Simulation summary

GGA-PBEsol predicts that γ-CuTi ((001) in-plane biaxial strain of +2.25%, no out-of-plane cell relaxation) has a density of states N(E) averaged over approximately EF ± 0.2 eV of 0.627 states/eV per atom, an average Fermi velocity of 3.698 10⁵ m/s, an energy difference ΔE with respect to the unstrained lattice of 11.12 meV atom⁻¹ and a mean in-plane stress (negative in compression) of 6.401 GPa.
revPBE gives tetragonal TiPbO3 in P4mm (+1.2% isotropic strain within the (100) plane) a mean atomic volume of 14.6 Å^3/atom. Experimentally, unstrained TiPbO3 (P4mm) has a volume of 12.67 Å³/atom (158 K, diffraction).
HSE06@PBE predicts that Y3LaO6 in R3 has a calculated smallest direct gap of 6.252 eV.
GGA-PBEsol gives Hf2ZrTiO8 in Pm an electron band mass of 2.95 mₑ.
BLYP gives cubic perovskite MnKF3 (-2% isotropic strain within the (001) plane) a maximum spin magnetic moment on a single atom of 4.436 μB. When unstrained MnKF3 (perovskite, Pm-3m) is measured, the ordered moment is 5 μB (for Mn).
GGA-PBE predicts that ferroelectric LiTaO3 in R3c (-0.5% biaxial strain in the (0001) plane) has an electron band mass of 1.01 mₑ.
MACE-MPA-0 (machine-learned potential) gives ZrHf2C2N in P-3m1 a lowest Γ-point phonon frequency excluding acoustic modes (imaginary reported as negative) of 91.13 cm⁻¹.
vdW-DF2 gives NiBaS2 in P4/nmm (uniaxial strain ∥ [110]: +2%) an energy difference ΔE with respect to the unstrained lattice of 3.493 meV atom⁻¹ and a stress along the uniaxial loading direction (positive for tension) of 2.264 GPa.
PBE0@PBE predicts that PdNaPSe4 in I4/mcm (-1% isotropic strain within the (100) plane) has a calculated bandgap energy of 2.27 eV.
SevenNet-l3i5+D3(BJ) (machine-learned potential) gives AlGa2LuS6 in R3 a lowest Γ-point phonon frequency excluding acoustic modes (imaginary reported as negative) of 68.53 cm⁻¹.
LDA gives chalcopyrite CuGaSe2 in I-42d (remark: without LO-TO splitting) a maximum zone-center phonon frequency (no LO-TO splitting) of 252 cm⁻¹. Measurements on it find a highest zone-centre phonon of 257 cm⁻¹ (polarised infrared reflectivity).
LAK gives cubic PbF2 ((111) in-plane biaxial strain of +3%, no out-of-plane cell relaxation) an energy difference ΔE with respect to the unstrained lattice of 13.69 meV atom⁻¹ and a mean in-plane stress (negative in compression) of 4.379 GPa.